DFT results

[SOGGA11] C₈H₆Se₂ [P2₁/c, No. 14] (remark: doubtful: it includes the strain energy of another functional's geometry): energy of formation = 0.18 eV/atom
[r²SCAN] Rb₂MgMnF₆ [Fm-3m, No. 225], FM spin arrangement: energy of formation = -3.31 eV/atom
[mBEEF] YCdAl4 [F-43m]: energy of formation = -0.18 eV/atom
[HSE] La6P2SbAs3 [Cm] (remark: doubtful: it includes the strain energy of another functional's geometry): energy of formation = -1.74 eV/atom
[GGA-PBEsol] BaNi₄O₇ [P6₃/m, No. 176]: energy of formation = -1.19 eV/atom
[mBEEF] Ti6N6TeS2 [P-31m]: energy of formation = -1.34 eV/atom
[GGA-PBEsol] Zr₄Ru [R-3m, No. 166]: energy of formation = -0.24 eV/atom
[vdW-DF2] CaCoNiSiGe [P4mm, No. 99]: energy of formation = -0.48 eV/atom
[GGA-PBEsol] Pt₃Te₂ [R32, No. 155]: energy of formation = -0.23 eV/atom
[PET-OMAD-S (machine-learned potential)] Nb₆AlGa [Pm-3, No. 200]: energy of formation = -0.19 eV/atom
[vdW-DF-C09] LaPd4Al3 [R-3m] (remark: doubtful: it includes the strain energy of another functional's geometry): energy of formation = -0.83 eV/atom
[r²SCAN] TaIr₂Al₅ [I4/mmm, No. 139]: energy of formation = -0.66 eV/atom
[PET-MAD-S 1.6 (machine-learned potential)] Cu₃Ga [Fm-3m, No. 225]: energy of formation = -0.09 eV/atom
[r2SCAN+rVV10] NbRe2S2Se4 [P3m1] (remark: doubtful: it includes the strain energy of another functional's geometry): energy of formation = -0.52 eV/atom
[LDA] BaCuSi [P6₃/mmc, No. 194] (remark: doubtful: it includes the strain energy of another functional's geometry): energy of formation = -0.28 eV/atom
[r²SCAN] ScAgNiGa [P-3m1]: energy of formation = -0.41 eV/atom
[GGA-PBEsol] In₆O₃N₂ [C2/m, No. 12]: energy of formation = -0.41 eV/atom
[PET-MAD-S 1.6 (machine-learned potential)] Ba₄Mg₃Zn [P4/mmm, No. 123]: energy of formation = -0.10 eV/atom
[HSE] HfTaAl [P6₃/mmc, No. 194]: energy of formation = -0.30 eV/atom
[optB88-vdW] YSn3 [I4/mmm] (remark: doubtful: it includes the strain energy of another functional's geometry): energy of formation = -0.30 eV/atom; vs experiment: YSn3 (Pm-3m): formation enthalpy = -209.2 kJ/mol (calorimetry)
[PET-OMat-S+D3(BJ) (machine-learned potential)] ZrSn₂S₄Se₂ [Cm, No. 8]: energy of formation = -0.81 eV/atom
[r2SCAN-L] tetragonal TiIr: energy of formation = -0.88 eV/atom
[GGA-PBEsol] NaAgSe [Cmme, No. 67]: energy of formation = -0.51 eV/atom
[WC] MgCd₅Se₃Te₃ [Pm, No. 6]: energy of formation = -0.48 eV/atom
[MACE-MPA-0 (machine-learned potential)] NiAgRh₃ [Cm, No. 8]: energy of formation = 0.17 eV/atom
[r²SCAN] BeCuGaSe₃ [Cm, No. 8], Cm-type order, 57% pairs of dissimilar atoms: energy of formation = -0.64 eV/atom
[MACE-MPA-0 (machine-learned potential)] Ba4BiO6 [R-3c]: energy of formation = -2.32 eV/atom
[PET-OMAD-S (machine-learned potential)] TiMoCN [P4/mmm, No. 123]: energy of formation = -0.76 eV/atom
[r²SCAN] Y3Rh2ZnIn3 [P-62m]: energy of formation = -0.74 eV/atom
[HSE] TiMo₅Ge₂ [P-4m2, No. 115] (remark: doubtful: it includes the strain energy of another functional's geometry): energy of formation = -0.31 eV/atom
[mBEEF] PuIn3 [Pm-3m] (remark: doubtful: it includes the strain energy of another functional's geometry): energy of formation = -0.43 eV/atom
[HSE] Ta₂MnPd₉ [P4/mmm, No. 123]: energy of formation = -0.62 eV/atom